We ran DFT-PBE on tetragonal ZrSiO4 (No. 141) (under uniaxial strain of -3% in the [110] direction) and found that its volume per atom is 11 Å³/atom. In experiments on unstrained ZrSiO4 (I41/amd), the volume is 10.90 Å³/atom (diffraction).